Calculated properties

WTaSi<sub>4</sub> [#65] | DFT-PBE | density of states within about 0.4 eV of the Fermi level: 0.253 states/eV per atom
NiAs-type CrSb [P63/mmc], (10-10) surface, 13.9 Å film | DFT-PBEsol (remark: doubtful: it includes the strain energy of another functional's geometry) | surface energy: 1.16 J/m²
TaSSe [#186], sheet, 1 layer | MACE-MPA-0 (machine-learned potential) (remark: doubtful: it includes the strain energy of another functional's geometry) | energy of formation: -0.95 eV per atom
VTa<sub>2</sub>C<sub>3</sub> [#71] | DFT-r2SCAN | volume: 10.5 Å³ per atom
M'-yttrium tantalate | HSE06@PBE | calculated smallest direct gap: 6.385 eV [experiment: YTaO4 (C2/c): optical gap 5.0 eV (single crystal, absorption edge from Tauc plots of polarized transmittance)]
CsInI2 [P-3m1], (10-10)-oriented surface, 9.0 Å slab | HSE06@PBE | electron affinity: 2.40 eV
NaS (sodium disulfide) [#157], neutral point defect V<sub>Na</sub> (site 2 of 2), 36-atom cell, S-rich | DFT-PBE | defect formation energy: 0.62 eV
Sb<sub>2</sub>STe<sub>2</sub> [#160], sheet, 2 layers | HSE06@PBE | calculated band gap: 0.63 eV